Calculated properties

[r²SCAN] CaMn2Sb2 (space group P-3m1), +1% biaxial strain in the (0001) plane (remark: not the ground state): density of states within about 0.2 eV of the Fermi energy = 0.589 states/eV per atom, spin polarization around the Fermi energy = -17.54 %, maximum spin magnetic moment on a single atom = 4.005 Bohr magnetons; vs measured: unstrained CaMn2Sb2 (trigonal CaAl2Si2-type, P-3m1): ordered moment = 2.8 μB (for Mn, neutron diffraction)
[r²SCAN] Hf4TaN4 (space group #87): density of states within about 0.2 eV of the Fermi energy = 0.264 states/eV per atom, polycrystalline shear modulus in the Voigt-Reuss-Hill approximation = 159.2 GPa, Young's modulus (Voigt–Reuss–Hill average) = 397.3 GPa, C11 = 502.1 GPa, C12 = 184.8 GPa, C13 = 121.8 GPa
[TM] RhCo2Ru2Al5 (space group P4/mmm) (remark: doubtful): density of states within about 0.2 eV of the Fermi energy = 0.447 states/eV per atom
[LDA (VWN)] Zr3PtNiCuAl3 (space group #174): density of states within about 0.2 eV of the Fermi energy = 0.548 states/eV per atom
[WC] Ti3MoN4 (space group R-3m), +3% biaxial strain in the (0001) plane: density of states within about 0.2 eV of the Fermi energy = 0.510 states/eV per atom
[r²SCAN+SOC] Sc5Sb4Te (space group #87): density of states within about 0.2 eV of the Fermi energy = 0.269 states/eV per atom
[GGA-PBEsol] CaCuOS (space group P4/nmm) (remark: doubtful): density of states within about 0.2 eV of the Fermi energy = 0.887 states/eV per atom
[MS0] UFe4Si4 (space group I4/m) (remark: not the ground state): density of states within about 0.2 eV of the Fermi energy = 0.739 states/eV per atom, spin polarization around the Fermi energy = 50.95 %, maximum spin magnetic moment on a single atom = 1.841 Bohr magnetons
[r²SCAN] Zr3Co2Ga3 (space group P-62m): density of states within about 0.2 eV of the Fermi energy = 0.513 states/eV per atom
[PBEsol+SOC] PtCo3Ga4 (space group R3): density of states within about 0.2 eV of the Fermi energy = 0.800 states/eV per atom, maximum spin magnetic moment on a single atom = 0.640 Bohr magnetons, maximum absolute local orbital moment = 0.034 Bohr magnetons
[r²SCAN] ZrPd5Ga (space group #123), uniaxially strained by +1% along [001]: density of states within about 0.2 eV of the Fermi energy = 0.165 states/eV per atom, elastic strain energy = 0.589 meV atom⁻¹, tension-positive uniaxial stress = 1.065 GPa
[GGA-PBEsol] Ni2CoGe (space group #216): density of states within about 0.2 eV of the Fermi energy = 1.139 states/eV per atom, average Fermi velocity = 1.961 10⁵ m/s
[DFT-LDA] In (space group Im-3m): density of states within about 0.2 eV of the Fermi energy = 0.437 states/eV per atom, C11 = 48.27 GPa, C12 = 51.93 GPa, C44 = 11.79 GPa
[r²SCAN] Pt5CuP (space group #123), uniaxially strained by -2.4% along [100]: density of states within about 0.2 eV of the Fermi energy = 0.708 states/eV per atom, elastic strain energy = 3.567 meV atom⁻¹, tension-positive uniaxial stress = -3.223 GPa
[MS-B86bl] CoNi2In (space group P4/mmm): density of states within about 0.2 eV of the Fermi energy = 0.808 states/eV per atom, average Fermi velocity = 3.427 10⁵ m/s, spin polarization around the Fermi energy = -43.09 %, maximum spin magnetic moment on a single atom = 1.995 Bohr magnetons
[r²SCAN] Nb3MoRu2 (space group #123), uniaxially strained by +0.75% along [001] (remark: doubtful: the k-mesh, or the interpolation on it, may be too coarse): density of states within about 0.2 eV of the Fermi energy = 0.714 states/eV per atom
[r²SCAN] Pt7Si (space group Fm-3m): density of states within about 0.2 eV of the Fermi energy = 1.024 states/eV per atom, polycrystalline shear modulus in the Voigt-Reuss-Hill approximation = 52.64 GPa, Young's modulus (Voigt–Reuss–Hill average) = 148.0 GPa, C11 = 327.8 GPa, C12 = 229.5 GPa, C44 = 55.11 GPa
[r²SCAN] Ti5Mg4 (space group #139): density of states within about 0.2 eV of the Fermi energy = 0.739 states/eV per atom, spin polarization around the Fermi energy = -10.57 %, maximum spin magnetic moment on a single atom = 1.075 Bohr magnetons
[r²SCAN+rVV10] Ca4Pd3PtZn2 (space group #5): density of states within about 0.2 eV of the Fermi energy = 0.383 states/eV per atom
[r²SCAN+rVV10] Pt2Co3Si4 (space group #156): density of states within about 0.2 eV of the Fermi energy = 0.545 states/eV per atom
[SG4] Ba2ZnPBi (space group #36): density of states within about 0.2 eV of the Fermi energy = 0.338 states/eV per atom
[r²SCAN] LaYFe2CSi2 (space group #8): density of states within about 0.2 eV of the Fermi energy = 0.411 states/eV per atom
[SOGGA] Mn6CN2 (space group #162), under 15 GPa: density of states within about 0.2 eV of the Fermi energy = 1.005 states/eV per atom, spin polarization around the Fermi energy = 16.85 %, maximum spin magnetic moment on a single atom = 1.555 Bohr magnetons
[GGA-PBEsol] CaPdPO6 (space group #149), (0001) in-plane biaxial strain of -2.4% (remark: doubtful: the average over energy may be far from the value at the Fermi level itself, and can even change the other way): density of states within about 0.2 eV of the Fermi energy = 0.676 states/eV per atom